First-principles data

| Compound | Symmetry | System | Theory | Remark | Result | experiment |
|---|---|---|---|---|---|---|
| K₂MgH₄Cr₂O₁₀ | #2 | substitutional Cl impurity at the O site (site 2 of 5), 1 in 20 | r2SCAN+rVV10 | - | net spin moment of the cell 1 μB; largest spin moment on one atom 0.752 μB | - |
| CsSn₂Br₅ | #69 | neutral Br vacancy (4-fold site), 32-atom cell | r2SCAN | doubtful | calculated widest gap near the Fermi level 2.636 eV | undoped CsSn2Br5 (I4/mcm): optical gap 3.3 eV (powder, diffuse reflectance) |
| Na2CN2 | C2/m | (010) surface, 14.8 Å film | N12 | - | calculated band gap 2.66 eV | - |
| Ti₄O₅ | #87 | substitutional Sn impurity at the Ti site, 1 in 16 | GFN1-xTB (tight binding) | - | density of states within about 0.4 eV of the Fermi level 1.783 states/eV per atom | - |
| TaV₂Pt | #40 | - | MACE-MPA-0 (machine-learned potential) | - | energy of formation -0.43 eV/atom | - |
| Be4SbAsN6 | Cm | - | r2SCAN | - | bulk modulus 186 GPa | - |
| CuGePS | #160 | (112̄0)-oriented surface, 7.5 Å film | PBEsol | - | ionization energy 5.18 eV | - |
| V7Si | I4/mmm | - | HSE06 | doubtful: it includes the strain energy of another functional's geometry | energy of formation -0.25 eV/atom | - |
| Y₅Ag | #123 | - | WC | - | density of states within about 0.2 eV of the Fermi level 1.542 states/eV per atom | - |
| Ti₄Ag₃ | #139 | substitutional Hf impurity at the Ti site (site 1 of 2), 1 in 20 | MACE-MPA-0 (machine-learned potential) | - | substitution energy 0.02 eV | - |
| Hf₂Ni₄ZnIn | #164 | (101̄0)-oriented surface, 10.8 Å film | HSE06 | - | density of states within about 0.2 eV of the Fermi level 0.387 states/eV per atom | - |
| Mg6InAl | P4/mmm | neutral In vacancy, 32-atom cell | r2SCAN | - | mean outward shift of the defect site's first shell of neighbours 0.008 Å; largest shift of a host atom 0.021 Å | - |
| Co₃AuSn₂ | #164 | (101̄0)-oriented surface, 7.5 Å film | PBEsol+SOC | - | density of states within about 0.2 eV of the Fermi level 1.214 states/eV per atom; largest spin moment on one atom 1.724 μB; largest orbital moment on one atom, in size 0.156 μB | - |
| GdRhSi | #62 | (110)-oriented surface, 7.3 Å film | r2SCAN | - | density of states within about 0.2 eV of the Fermi level 0.664 states/eV per atom; spin polarisation near the Fermi level 5.28 %; largest spin moment on one atom 6.915 μB | - |
| SrPt4Sb6 | C2/c | - | PET-OMat-S (machine-learned potential) | - | energy of formation -0.59 eV/atom | - |
| CaSb₂F₁₂ | #5 | atomically thin sheet, 2 layers | SevenNet-l3i5+D3(BJ) (machine-learned potential) | - | cleavage energy 0.09 J/m2 | - |